First-principles data

PBEsol gives a sheet of ordered GeS0.5Se0.5 an ionization potential of 4.41 eV.
vdW-DF-C09 predicts that Ta2WMo2C5 [P3m1] (remark: doubtful: it includes the strain energy of another functional's geometry) has an energy of formation of -0.29 eV per atom.
revPBE predicts that L10 NiFe [P4/mmm] (+1.5% uniaxial strain along [001], other dimensions held) has a calculated band gap of 0.00 eV.
PET-MAD-S 1.6 (machine-learned potential) gives B2 CoGa ([111] axis strained uniaxially by -1.6%) an energy relative to the unstrained cell of 2.663 meV/atom and a uniaxial stress, positive in tension of -4.804 GPa.
PBE gives GaInAsSb [R3m] a volume of 30.3 Å³ per atom.
As measured, unstrained BeSO4 (I-4) has a volume of 11.59 Å³/atom (diffraction). PBEsol gives BeSO4 [I-4] (-3% uniaxial strain along [110]) a volume of 11.6 Å³ per atom.
PBE predicts that PbCd4Se5 [I4/mmm] (at 3 GPa) has a volume of 23.8 Å³ per atom.
PBEsol gives ordered W0.75Mo0.25HfSi2 [Pm] a volume of 15.4 Å³ per atom.
PBE+D3(BJ) predicts that ordered AlSeCl0.5Br0.5 [Pmm2] (+1.2% biaxial strain parallel to (001)) has a calculated band gap of 1.36 eV.
PBEsol predicts that ordered Hg0.25Zn0.75S [Pm] (+2% biaxial strain parallel to (010)) has a lowest optical phonon at the zone centre (negative if imaginary) of 34.07 cm⁻¹.
PBE predicts that KGePBr2 [P-6m2] (at 1.5 GPa) has a lattice constant a of 4.197 Å, a lattice constant c of 9.494 Å, a density of 3.468 g/cm³, a mean distance to the nearest neighbour of 2.689 Å and a mean distance from the P site to its 3 nearest neighbours of 2.423 Å.
PBE predicts that Ge4SnC3 [P3m1] (+1% biaxial strain parallel to (0001)) has a lattice constant a of 3.549 Å, a lattice constant c of 12.08 Å, a density of 5.612 g/cm³, a mean distance to the nearest neighbour of 2.005 Å, a shortest distance from Sn to its first shell of neighbours of 2.197 Å and a longest distance from Sn to its first shell of neighbours of 2.197 Å.
r2SCAN predicts that Al2NP [R3m] (-0.5% uniaxial strain along [1-100]) has a volume of 14.9 Å³ per atom.
In the lab, AlSb (zincblende, F-43m) shows an electron mass of 0.39 m_e (X minimum). PBE gives wurtzite AlSb a mean electron mass of 0.15 electron masses.
HSE06@PBE predicts that ordered CsCl0.5Br0.5 [Fm-3m] has a calculated smallest direct gap of 6.197 eV.
LDA predicts that Si11C [Pm] (+0.5% biaxial strain parallel to (001)) has a density of states within about 0.4 eV of the Fermi level of 0.062 states/eV per atom.
r2SCAN gives Li2Pt5Zn5 [Cmm2] (-1.5% biaxial strain parallel to (001)) a density of states within about 0.4 eV of the Fermi level of 0.315 states/eV per atom.
LDA gives KGaO2 [P4/mmm] a density of states within about 0.2 eV of the Fermi level of 0.170 states/eV per atom and a mean Fermi velocity of 3.100 10⁵ m/s.
rigid-ion Morse (force field) predicts that Ba3SnTi2O9 [P4/mmm] (-0.5% biaxial strain parallel to (100)) has a volume of 13.2 Å³ per atom.
vdW-DF gives TaMoS3Se [P3m1] (remark: doubtful: it includes the strain energy of another functional's geometry) an energy of formation of -1.05 eV per atom.
In the lab, CaNi2Zn3 (P6/mmm) shows a = 8.981, c = 4.066 Å (single crystal, 298 K, single-crystal X-ray diffraction). PBE gives CaNi2Zn3 [P6/mmm] a lattice constant a of 9.035 Å and a lattice constant c of 4.053 Å.
SevenNet-0 (machine-learned potential) predicts that Ti4V2CN [P-3m1] (remark: without LO-TO splitting) has a top optical phonon of 590 cm⁻¹.
revPBE predicts that ordered In0.5Ga0.5N [P3m1] ([0001] axis strained uniaxially by -0.5%) has a hole mass (harmonic mean over directions) of 0.195 m_e.
r2SCAN predicts that KLiSnN2 [P-4m2] (-0.5% biaxial strain in the (100) plane) has a volume of 17.0 Å³ per atom.